Calculated properties

- KTaO3 (space group Pm-3m): GW (G₀W₀@PBE) calculated smallest direct gap 3.886 eV [expt.: smallest direct gap 4.35 eV (single crystal, spectroscopic ellipsometry)]
- MgZnO2 (space group R3m), -1.5% biaxial strain parallel to (0001): rigid-ion Morse (force field) volume 11.7 Å³ per atom
- ZrVSe4 (space group Pc), -1.2% biaxial strain parallel to (001): DFT (PBEsol) density of states within about 0.4 eV of the Fermi level 0.366 states/eV per atom, spin polarisation near the Fermi level 69.49 %, largest spin moment on one atom 1.122 μB, energy relative to the unstrained cell 2.373 meV/atom, mean in-plane stress, positive in tension -1.488 GPa
- PbSi5C6 (space group P3m1): PET-OMat-S (machine-learned potential) lowest optical phonon at the zone centre (negative if imaginary) 67.45 cm⁻¹
- periclase (MgO), +1.6% biaxial strain parallel to (001): DFT (LDA) hole mass (harmonic mean over directions) 0.828 m_e, energy relative to the unstrained cell 4.999 meV/atom, mean in-plane stress, positive in tension 5.276 GPa
- ZrTiSiGe (space group Pm), P = 9 GPa: DFT (PBE) volume 16.2 Å³ per atom
- KBiO2 (space group P4mm): vdW-DF-cx mean electron effective mass 0.38 electron masses
- SnGeSiN4 (space group Pm), -0.5% biaxial strain parallel to (100): SevenNet-l3i5 (machine-learned potential) volume 13.1 Å³ per atom
- cubic CdS (space group F-43m): DFT (PBE) shear modulus (Hill average) 17.35 GPa, Young's modulus (Hill average) 46.99 GPa, elastic constant C11 66.84 GPa, elastic constant C12 47.38 GPa, elastic constant C44 25.54 GPa [expt.: CdS (hexagonal, P63mc): shear modulus 15 GPa (polycrystal, 293 K), Young's modulus 42 GPa (293 K, polycrystal average from single-crystal data)]
- Mn4IrCo6Si6 (space group Im-3m): DFT (PBE) lattice constant a 7.457 Å
- NaMgAlSe3 (space group C2/c): DFT (r2SCAN) formation energy -1.07 eV per atom
- Bi5SbSe6 (space group P3m1), under +2.25% shear between [1-100] and [0001]: PBE+D3(BJ) mean distance to the nearest neighbour 2.912 Å, shortest distance from Se to its first shell of neighbours 2.813 Å, longest distance from Se to its first shell of neighbours 3.094 Å